DFT results

Calculations on monoclinic NiSi2O5 in C2/c with r2SCAN+U (remark: the magnetic order is undecided) yield a net magnetic moment of 0.0 μB/atom. With r2SCAN+U, we obtain for a (012) slab of orthorhombic RuNi2Li3O6 in Fddd (remark: may be polar) a surface energy of 1.4 J/m2. With DFT-r2SCAN, we obtain for cubic Ni6GeSb in Fm-3m a density of 9.54 g/cm³, an energy above competing phases of 40 meV/atom and a states at Fermi level of 0.44 per eV per atom. Calculations on monoclinic ordered W0.5Mo0.5N2 in Pc (spin-restricted) with DFT-r2SCAN yield a volume of 9 Å³/atom. Calculations on V4SiAs4 in Pmmn with r2SCAN+rVV10 yield a formation energy of -0.5 eV/atom. With DFT-r2SCAN, we obtain for triclinic MoRuAu2O6 in P1 a formation energy of -1.2 eV/atom. Calculations on tetragonal PAt3O4 in P4/nmm with r2SCAN+rVV10 yield a net magnetic moment of 0.0 μB/atom. Calculations on cubic germanium monotelluride in Fm-3m with r2SCAN+rVV10 yield a shear modulus of 48 GPa and a Young's modulus of 110 GPa. In the lab, GeTe (R3m) shows a shear modulus of 20 GPa (resonant ultrasound spectroscopy at room temperature) and a Young's modulus of 50.9 GPa (resonant ultrasound spectroscopy at room temperature). With BEEF-vdW, we obtain for orthorhombic ZnRhYSi in Cmcm (compare: mixture) a formation energy in BEEF-vdW of -0.817 eV per atom, a spread of the formation energy over BEEF-vdW's ensemble of 0.075 eV per atom, a spread of the energy above the mixture of its competing phases of 7 meV per atom and a share of the ensemble in which it lies below the mixture of its competing phases of 0.00 %. Calculations on BiCuInSe4 in R-3m with r2SCAN+rVV10 yield a volume of 25 Å³/atom. Calculations on triclinic VCu2S2 in P1 with r2SCAN+rVV10 yield a largest atomic moment of 1.92 μB, a magnetisation of 0.00 T and a size of the spin polarisation at Fermi level of 0.00 %. With DFT-r2SCAN, we obtain for monoclinic SnMg4B2 in Cm a density of 3.38 g/cm³, an energy above competing phases of 53 meV/atom, a cohesive energy of 3.35 eV/atom and a states at Fermi level of 0.28 per eV per atom.